First-principles data

Crystal, Space group, Case, Method, Remark, Volume per atom [A^3/atom], experimental value
Co1 Cu1 Ni1, P3m1, biaxially strained by -0.75% in the (10-10) plane, DFT (LDA), -, 10.2, -
Nb1 O6 Ru1 Sr2, C2/m, -, DFT-PBEsol, -, 12.3, -
Cs2CdSeSO6, R3m, -, CHGNet 0.3.0 (machine-learned potential), -, 19.0, -
In6 Se7, P2₁/m, -, PET-OMat-S (machine-learned potential), -, 27.2, In6 Se7 (P21): volume 25.55 Å³/atom (diffraction)
Fe8Co7Ni, P4/mmm, at 6 GPa, MACE-MPA-0 (machine-learned potential), -, 11.4, -
CaCu5-type LaNi₅, P6/mmm, pressure: 4 GPa, vdW-DF, -, 14.6, LaNi5 (P6/mmm) at ambient pressure: volume 14.46 Å³/atom (diffraction)
LaAs3O8, Cm, -, MACE-MPA-0 (machine-learned potential), -, 13.7, -
Ge5 S2 Se3, Immm, pressure: 0.5 GPa, DFT-PBE, -, 21.7, -
CaSrF4, R-3m, -, optB88-vdW, -, 14.9, -
Si1 Sn2, P3m1, -, DFT (LDA), -, 29.1, -
Cu1 Fe2 O6 Sr3, P4/mmm, -, MACE-MPA-0 (machine-learned potential), -, 14.2, -
chalcopyrite ZnSnP₂, I-42d, biaxially strained by +0.8% in the (100) plane, DFT-PBEsol, -, 22.5, -
Ba4Y2ScGaSe10, Cm, -, DFT (r2SCAN), -, 29.6, -
Cu1 O2 Ti1, R-3m, biaxially strained by +3% in the (0001) plane, PET-OMat-S (machine-learned potential), -, 12.0, -
Ag3 Al2 Ni3, Pmm2, biaxially strained by -2% in the (001) plane, EAM (force field), -, 14.8, -
S1 Sn2 Te1, P4/mmm, -, WC, -, 27.7, -
KLiTa2O6, R32, at 2 GPa, SevenNet-0 (machine-learned potential), -, 12.2, -
rhombohedral SbI₃, R-3, biaxially strained by +2% in the (0001) plane, PBE+D3(BJ), -, 41.4, unstrained SbI3 (R-3): volume 42.20 Å³/atom (diffraction)
Ga1 Se1 Te1 Tl1, P4₂/mcm, -, DFT-PBEsol, -, 27.5, -
Ba1 O9 Sr2 Zr3, P4/mmm, -, SevenNet-0 (machine-learned potential), -, 15.0, -
TaNb2VO10, P-4, -, MACE-MPA-0 (machine-learned potential), doubtful, 14.7, -
Li2 Nb1 O6 Ta1, R3, ordered R3 structure with 77% unlike-atom pairs, MACE-MPA-0 (machine-learned potential), -, 11.2, -
Co2 Ni2 Si7 W1, R3m, -, DFT-PBEsol, -, 13.1, -
Al1 Pt3, Pm-3m, -, revPBE, -, 15.2, -
romarchite (SnO), -, -, vdW-DF-cx, -, 17.9, volume 17.46 Å³/atom (diffraction)
Hf1 O6 Sn1 Sr2, I4/m, -, LDA+U, -, 13.1, -
O8 Si3 Ti1, C2, -, SevenNet-l3i5 (machine-learned potential), -, 17.8, -
Ge1 Ni2 Pt2 Si3, Pm, -, DFT-PBEsol, -, 13.7, -
In1 O3 Sc1, R3m, -, MACE-MPA-0 (machine-learned potential), -, 14.3, -
Ni2GeSi, Pmn21, +2% biaxial strain in the (001) plane, PET-OMat-S (machine-learned potential), -, 13.1, -
O4 Ti1 Zr1, I-4m2, uniaxial strain ∥ [110]: -1.2%, DFT (LDA), -, 12.5, -
C2 Hf1 N2 Zr3, Cm, biaxially strained by -3% in the (001) plane, DFT (LDA), -, 11.4, -